Relaxed structures from a DFT study of Ge (Fd-3m) with Se on 0.781% of the Ge sites (3.4×10²⁰ cm⁻³); periodic array of neutral dopants, at the undoped r2SCAN lattice

They can include metastable forms, forms that only their symmetry keeps from distorting, and reference structures, such as a clean host or a free molecule. Many lattices were held, and may come from another functional.

A doped cell (127 Ge and 1 Se atoms), relaxed in r2SCAN on the undoped crystal's lattice:
128
Lattice="0 11.353 11.353 11.353 0 11.353 11.353 11.353 0" pbc="T T T"
Ge 0.728 0.727 0.728
Ge 3.552 3.552 0.714
Ge 6.382 6.382 0.714
Ge 9.206 9.206 0.728
Ge 3.548 0.713 3.548
Ge 6.382 3.552 3.544
Ge 3.548 6.386 3.548
Ge 9.221 6.386 3.548
Ge 12.061 9.226 3.55
Ge 0.714 3.552 3.552
Ge 6.382 9.22 3.552
Ge 9.224 12.063 3.556
Ge 4.966 4.967 4.966
Ge 7.806 7.806 4.968
Ge 10.644 10.643 4.971
Ge 13.481 13.481 4.968
Ge 6.368 0.727 6.368
Ge 3.544 3.552 6.382
Ge 9.206 3.566 6.368
Ge 0.714 6.382 6.382
Ge 6.382 6.39 6.382
Ge 12.061 6.388 6.388
Ge 3.552 9.22 6.382
Ge 9.222 9.225 6.387
Ge 14.899 9.226 6.388
Ge 6.387 12.06 6.387
Ge 12.062 12.065 6.387
Ge 9.227 14.9 6.387
Ge 7.805 4.98 7.805
Ge 4.968 7.806 7.806
Ge 10.644 7.81 7.805
Ge 7.806 10.644 7.806
Ge 13.477 10.643 7.805
Ge 10.643 13.481 7.806
Ge 16.307 13.481 7.805
Ge 13.481 16.319 7.806
Se 9.224 0.71 9.224
Ge 6.368 3.566 9.206
Ge 12.081 3.566 9.242
Ge 3.548 6.386 9.221
Ge 9.224 6.395 9.224
Ge 14.901 6.386 9.228
Ge 0.728 9.206 9.206
Ge 6.387 9.225 9.222
Ge 12.062 9.225 9.227
Ge 17.721 9.206 9.242
Ge 3.556 12.063 9.224
Ge 9.224 12.063 9.224
Ge 14.892 12.063 9.224
Ge 6.387 14.9 9.227
Ge 12.062 14.9 9.222
Ge 9.224 17.73 9.224
Ge 10.643 4.98 10.643
Ge 7.805 7.81 10.644
Ge 13.481 7.806 10.643
Ge 4.971 10.643 10.644
Ge 10.643 10.644 10.643
Ge 16.307 10.644 10.643
Ge 7.806 13.481 10.643
Ge 13.477 13.482 10.644
Ge 10.644 16.315 10.644
Ge 16.314 16.326 10.649
Ge 13.487 19.152 10.649
Ge 19.068 13.572 10.734
Ge 9.242 3.566 12.081
Ge 6.388 6.388 12.061
Ge 12.067 6.39 12.067
Ge 3.55 9.226 12.061
Ge 9.227 9.225 12.062
Ge 14.896 9.22 12.067
Ge 17.721 12.045 12.081
Ge 6.387 12.065 12.062
Ge 12.062 12.06 12.062
Ge 9.222 14.9 12.062
Ge 14.899 14.899 12.061
Ge 12.061 17.737 12.061
Ge 13.482 4.967 13.482
Ge 10.643 7.806 13.481
Ge 16.319 7.805 13.482
Ge 7.805 10.643 13.477
Ge 13.481 10.644 13.481
Ge 19.158 10.644 13.495
Ge 4.968 13.481 13.481
Ge 10.644 13.482 13.477
Ge 16.314 13.487 13.487
Ge 21.996 13.481 13.495
Ge 7.806 16.319 13.481
Ge 13.482 16.32 13.482
Ge 19.153 16.326 13.487
Ge 10.649 19.152 13.487
Ge 16.32 19.158 13.482
Ge 13.487 21.991 13.487
Ge 9.228 6.386 14.901
Ge 6.388 9.226 14.899
Ge 12.067 9.22 14.896
Ge 9.224 12.063 14.892
Ge 14.901 12.059 14.901
Ge 12.061 14.899 14.899
Ge 17.741 14.899 14.903
Ge 14.901 17.739 14.901
Ge 13.482 7.805 16.319
Ge 10.643 10.644 16.307
Ge 16.321 10.644 16.321
Ge 7.805 13.481 16.307
Ge 13.487 13.487 16.314
Ge 19.158 13.482 16.324
Ge 10.649 16.326 16.314
Ge 16.32 16.32 16.32
Ge 21.995 16.319 16.321
Ge 13.482 19.158 16.32
Ge 19.153 19.152 16.314
Ge 16.314 21.991 16.314
Ge 9.242 9.206 17.721
Ge 12.081 12.045 17.721
Ge 14.903 14.899 17.741
Ge 17.741 17.737 17.741
Ge 10.734 13.572 19.068
Ge 19.068 21.906 19.068
Ge 13.495 10.644 19.158
Ge 16.324 13.482 19.158
Ge 13.487 16.326 19.153
Ge 19.158 16.315 19.158
Ge 21.996 19.145 19.158
Ge 16.314 19.152 19.153
Ge 13.495 13.481 21.996
Ge 16.321 16.319 21.995
Ge 19.158 19.145 21.996
Ge 22.087 21.906 22.087
